Calculated properties

Formula	Space group	System	Functional	Remark	Result	experiment
Cu2CdSnSe2Te2	No. 42	silver atom occupying a copper lattice site (Ag_{Cu}), 1 of 8 replaced	MACE-MPA-0 (machine-learned potential)	-	ΔE_sub 0.05 eV	-
SnH2F2	No. 4	-	rVV10	-	average volume per atom 14.9 A^3/atom	-
BaCa2Ti2H14	No. 139	neutral missing hydrogen atom (v_{H}) (2-fold site), cell size N_atoms = 38	AM05	-	net spin magnetic moment per cell 0.999 μ_B; maximum local spin moment 0.577 μ_B	-
Ga3Se2S	P3m1	P substituting for Se (site 4 of 4), 1 in 12	DD-RSH-CAM	-	calculated largest gap near EF 1.036 eV; maximum local spin moment 0.221 μ_B	-
K2SnSeTe	No. 2	neutral missing potassium atom (v_{K}) (6-fold site), 30-atom supercell, referenced to the pure elements	PBEsol+D3(BJ)	doubtful: it includes the strain energy of another functional's geometry	defect formation energy 2.57 eV	-
RuB2	No. 59	-	PET-OMat-S (machine-learned potential)	-	average volume per atom 9.0 A^3/atom	volume = 8.97 Å³/atom (diffraction)
Si3Ge2Sn	No. 119	-	LAK	-	calculated largest gap near EF 0.665 eV; calculated energy gap between occupied and unoccupied states 0.665 eV	-
BaAl2Sn2	No. 129	-	optB88-vdW	-	DOS within ~0.4 eV of EF 0.358 states/eV per atom	-
Sc4Ir7Ge6	Im-3m	Ga substituting for Ge, 1 in 12	DFT-LDA	-	DOS within ~0.4 eV of EF 0.433 states/eV per atom	-
PtAgCu5Al	No. 160	-	MS-B86bl	-	calculated energy gap 0.00 eV	-
La3SnSb2	Immm	neutral Sn-on-Sb antisite, 30-atom cell	SOGGA	-	DOS within ~0.4 eV of EF 0.685 states/eV per atom	-
MoRh2Al(110) surface	No. 123	6.0-Å-thick slab	v2-sregTM	-	workfunction 4.70 eV	-